{"formula": "monoclinic Zr6NbGeO16", "sg": "C2", "xc": "MACE-MPA-0 (machine-learned potential)", "mean atomic volume [Å³ per atom]": 11.5}
{"formula": "orthorhombic Ta2NbPO10", "sg": "Pmm2", "case": "keeping the Ta2NbVO10 lattice", "xc": "PBE0", "calculated minimum direct band gap [eV]": 2.895}
{"formula": "Zr2FeNi3", "sg": "R-3m", "xc": "PET-OMat-S (machine-learned potential)", "formation energy per atom [eV atom⁻¹]": -0.36}
{"formula": "rhombohedral Sn2CGe", "sg": "R3m", "xc": "PBE", "remark": "doubtful: it includes the strain energy of another functional's geometry", "formation energy per atom [eV atom⁻¹]": 0.64}
{"formula": "trigonal Al4AsSb3", "sg": "P3m1", "xc": "PBE", "lowest optical phonon frequency at Γ (imaginary shown as negative) [1/cm]": 41.82}
{"formula": "rutile HfO2", "sg": "P42/mnm", "xc": "PBEsol", "mean atomic volume [Å³ per atom]": 12.4, "measured": "HfO2 (P21/c): volume = 11.53 Å³/atom (diffraction)"}
{"formula": "InAl5N6", "sg": "Cm", "xc": "PBEsol", "remark": "doubtful", "harmonic mean of the directional hole effective masses [m₀]": 0.880}
{"formula": "monoclinic magnesium copper oxide (Mg3Cu5O8)", "sg": "Pm", "xc": "PBE", "average DOS within approximately ±0.4 eV of the Fermi level [states/eV per atom]": 0.799, "spin polarization P close to the Fermi level [%]": -21.42, "maximum spin magnetic moment on a single atom [μB]": 0.390}
{"formula": "FeGa4", "sg": "Im-3m", "xc": "r2SCAN", "remark": "doubtful", "average DOS within approximately ±0.4 eV of the Fermi level [states/eV per atom]": 0.704}
{"formula": "rutile TiO2", "sg": "P42/mnm", "case": "-3% biaxial strain in the (001) plane", "xc": "PBE", "mean atomic volume [Å³ per atom]": 10.3, "measured": "unstrained TiO2 (P42/mnm): volume = 10.41 Å³/atom (diffraction)"}
{"formula": "rhombohedral Ta-Nb-V-Mn compound TaNbV3Mn", "sg": "R3m", "case": "(0001) in-plane biaxial strain of +2%", "xc": "PBEsol", "average DOS within approximately ±0.2 eV of the Fermi level [states/eV per atom]": 0.533}
{"formula": "trigonal hafnium niobium oxide (Hf2NbO6)", "sg": "P-3m1", "xc": "PBE", "average DOS within approximately ±0.2 eV of the Fermi level [states/eV per atom]": 0.683}
{"formula": "CuPt-type InGaP2", "xc": "PBEsol", "calculated minimum direct band gap [eV]": 0.658, "measured": "band gap = 1.85 eV (CuPt-ordered, 298 K, ordered alloy, smallest gap observed)"}
{"formula": "tetragonal NdOI", "sg": "P4/nmm", "xc": "PBE+D3(BJ)", "maximum spin magnetic moment on a single atom [μB]": 2.873}
{"formula": "GaAsP2Se6", "sg": "P21", "case": "+2% biaxial strain in the (100) plane", "xc": "PBE0@PBE", "calculated band gap [eV]": 1.73}
{"formula": "double perovskite MgLa2TiO6", "case": "[100] axis strained by +1.6%, remaining dimensions unchanged", "xc": "PBEsol", "CBM effective mass [m₀]": 2.10}
{"formula": "monoclinic indium gallium nitride (In3GaN4)", "sg": "Pm", "case": "(001) in-plane biaxial strain of +1.5%", "xc": "PBE", "largest N–ligand distance in the first coordination shell [Å]": 2.236, "lattice strain perpendicular to the (001) planes [%]": -1.173}
{"formula": "CsTiOSe", "sg": "Pmm2", "xc": "PBE", "magnetic moment [μB/atom]": 0.25}
{"formula": "orthorhombic indium gallium aluminum arsenide (InGaAlAs3)", "sg": "Imm2", "xc": "PBE", "mean atomic volume [Å³ per atom]": 25.5}
{"formula": "orthorhombic tantalum tungsten molybdenum phosphide (TaWMo2P4)", "sg": "Amm2", "case": "(001) in-plane biaxial strain of -1%", "xc": "r2SCAN", "largest P–ligand distance in the first coordination shell [Å]": 2.492, "lattice strain perpendicular to the (001) planes [%]": 0.832}
{"formula": "rhombohedral tantalum niobium molybdenum phosphide (TaNbMoP3)", "sg": "R3", "xc": "SevenNet-0 (machine-learned potential)", "formation energy per atom [eV atom⁻¹]": -0.82}
{"formula": "GeS2", "case": "ultrathin sheet, uniaxial strain of +3% in the sheet plane, transverse to the shortest primitive vector", "xc": "PBE", "calculated minimum direct band gap [eV]": 1.551}
{"formula": "tetragonal PbGeTi2O6", "sg": "P4/mmm", "xc": "LDA", "calculated minimum direct band gap [eV]": 1.808}
{"formula": "orthorhombic manganese cobalt fluoride (MnCoF4)", "sg": "Cmm2", "case": "under uniaxial strain of +0.8% in the [010] direction", "xc": "PBE", "mean atomic volume [Å³ per atom]": 12.8}